Computed values

At the r2SCAN meta-GGA level, the Sr_Rb defect in AsHRb2 [Cmcm, #63] (1 in 16) (remark: doubtful: the moment doesn't fit the electron count, so bands are partly filled on this k-mesh) shows a total spin moment m_s of the cell of 0.750 μB and a maximum local spin moment of 0.015 μB.

According to DFT-LDA, Co2Si2Y [I4/mmm, #139] has a N(E) within ~0.2 eV of E_F of 0.619 states/eV per atom.

According to HSE12s, the (110) facet of Ba2V2O7 (barium pyrovanadate) [C2/m, #12] (12.3 Å film) has a calculated lowest direct band-gap energy E_dir of 5.377 eV. Experiment gives bulk Ba2V2O7 (P-1) a band gap of 3.09 eV (powder, UV-visible absorption edge).

At the r2SCAN meta-GGA level, the Ge_Cu defect (site 1 of 2) in AsCu3S4 [I-42m, #121] (1 in 12) shows a N(E) within ~0.4 eV of E_F of 0.284 states/eV per atom.

At the DFT (PBEsol) level, the Hf_Nb defect in Nb2PZr [Cmcm, #63] (1 in 12) shows a N(E) within ~0.4 eV of E_F of 0.596 states/eV per atom.

At the r2SCAN meta-GGA level, the D022 vanadium trialuminide(100) surface (3.7 Å film) (remark: doubtful: it includes the strain energy of another functional's geometry) shows a surface energy of 1.97 J/m2.

According to r2SCAN meta-GGA, the As_Sb defect (site 4 of 4) in Sb4Te3 [C2/m, #12] (1 in 24) (remark: doubtful: it includes the strain energy of another functional's geometry) has a ΔE_sub of 0.43 eV.

According to DFT-LDA, the Li_Cu defect (next to 2 Al, 6 Cu, 2 Nb and 2 Ta) in Al3Cu3NbTa [P4mm, #99] (1 in 12) (remark: doubtful: it includes the strain energy of another functional's geometry) has a ΔE_sub of 0.57 eV.

At the rVV10 level, the Ru_Hf defect in 1T-hafnium ditelluride [P-3m1, #164] (1 in 9) shows a N(E) within ~0.4 eV of E_F of 0.362 states/eV per atom.

According to HSE06 hybrid DFT, Sc4SbTe2S2 [C2/m] has a ΔH_f of -1.62 eV atom⁻¹.

According to DFT (PBEsol), Si substituting for Ga (site 1 of 3) in Sc4Ga3Ge [Pmm2] (1 in 12) has a ΔE_sub of -0.58 eV.

At the TPSS level, the Zn_Si defect in GePdRuSi [Pmn2_1, #31] (1 in 8) (remark: doubtful: it includes the strain energy of another functional's geometry) shows a ΔE_sub of 1.44 eV.